{"formula": "CBrN", "sg": "P4/nmm, no. 129", "xc": "rVV10", "mean atomic volume [Å^3/atom]": 22.0}
{"formula": "Mg2Cd5ZnO8", "sg": "P4mm, no. 99", "xc": "TM", "theoretical band-gap energy [eV]": 0.00}
{"formula": "pentaniobium trisilicide", "sg": "I4/mcm, no. 140", "case": "12 GPa", "experimental value": "Nb5Si3 (I4/mcm) at ambient pressure: volume = 16.03 Å³/atom (diffraction)", "xc": "r²SCAN", "mean atomic volume [Å^3/atom]": 15.3}
{"formula": "Mo3Ru2", "sg": "R-3m, no. 166", "xc": "GGA-PBEsol", "formation energy from the elements [eV atom⁻¹]": 0.23}
{"formula": "Pb2SnHgTe4", "sg": "P2/m, no. 10", "xc": "MS2", "remark": "doubtful: it includes the strain energy of another functional's geometry", "formation energy from the elements [eV atom⁻¹]": -0.24}
{"formula": "AgLiCdSiSe4", "sg": "I-4", "xc": "GGA-PBEsol", "Debye temperature derived from elastic moduli [K]": 204.0}
{"formula": "TiFe2Ge", "sg": "Fm-3m, no. 225", "case": "using the HfFe2Ge cell parameters", "xc": "LDA", "highest spin magnetic moment among all atomic sites [μB]": 0.000}
{"formula": "AuSnP", "sg": "C2, no. 5", "xc": "SevenNet-0 (machine-learned potential)", "remark": "doubtful: it relaxed to a cell whose proportions differ from the given one's by over 8%", "Hill-averaged shear modulus G_H [GPa]": 10.34, "VRH-averaged elastic modulus E [GPa]": 28.85, "polycrystalline Poisson's ratio ν (Hill average)": 0.395, "polycrystalline longitudinal sound velocity [km/s]": 2.809, "S-wave velocity of the polycrystalline material [km/s]": 1.173, "Debye temperature derived from elastic moduli [K]": 134.2}
{"formula": "SrLiP", "sg": "P63/mmc, no. 194", "xc": "HSE", "theoretical band-gap energy [eV]": 2.07}
{"formula": "vanadium disulfide", "case": "two-dimensional crystal", "xc": "GGA-PBEsol", "remark": "doubtful", "DOS within ~0.2 eV of E_F [states/eV per atom]": 0.735, "highest spin magnetic moment among all atomic sites [μB]": 0.140}
{"formula": "AgCdAlTe3", "sg": "Cm, no. 8", "case": "(001) plane strained biaxially by +1.6%", "xc": "DD-PBE0", "theoretical E_g^dir [eV]": 0.987}
{"formula": "L10 PtFe", "sg": "P4/mmm", "case": "+1.6% biaxial strain in the (001) plane", "xc": "GGA-PBEsol", "remark": "not the ground state", "(001) out-of-plane strain [%]": -1.634}